Computed values

HISS predicts that AgHg2InSe4 (space group No. 121) (under biaxial strain of -3% in the (001) plane) has a theoretical smallest direct gap of 0.742 eV, an energy relative to the unstrained cell of 8.815 meV/atom and a mean in-plane stress, positive in tension of -1.667 GPa.
DSH gives RbNbO3 (space group No. 160) (cell parameters taken from KNbO3) a theoretical smallest direct gap of 5.364 eV.
HSE06 predicts that Al2SiSe (space group No. 122) has a theoretical smallest direct gap of 1.995 eV.
HSE06 predicts that Ca2LaBiO6 (space group No. 12) has a theoretical smallest direct gap of 3.318 eV.
HSE06 predicts that KAgO2 (space group No. 15) has a theoretical smallest direct gap of 3.196 eV.
TPSSh gives PbTi2O5 (space group No. 59) (at p = 6 GPa) a theoretical smallest direct gap of 2.872 eV.
rVV10 predicts that MoN2 (space group No. 187) (under biaxial strain of -3% in the (0001) plane) has a theoretical smallest direct gap of 1.111 eV.
HSE06 predicts that Rb2PdCl4 (space group P4/mmm) (on the lattice of K2PdCl4) has a theoretical smallest direct gap of 3.195 eV.
sX-LDA predicts that chalcopyrite MgSiAs2 (space group No. 122) (under biaxial strain of -2% in the (110) plane) has a theoretical smallest direct gap of 1.378 eV. Measurements on unstrained MgSiAs2 (I-42d) find an optical gap of 1.83 eV (at an unstated temperature).
HISS+SOC predicts that Sc2S3 (space group No. 15) has a theoretical smallest direct gap of 2.509 eV. Experimentally, Sc2S3 (Fddd) has an optical gap of 2.53 eV (at an unstated temperature, by diffuse reflectance, on a powder).
TM gives Ca3Hf2PbO9 (space group No. 164) a theoretical smallest direct gap of 3.095 eV.
DD-RSH-CAM gives Al4PAs2Sb (space group I-42m) (+3% uniaxial strain along [100]) a theoretical smallest direct gap of 1.697 eV.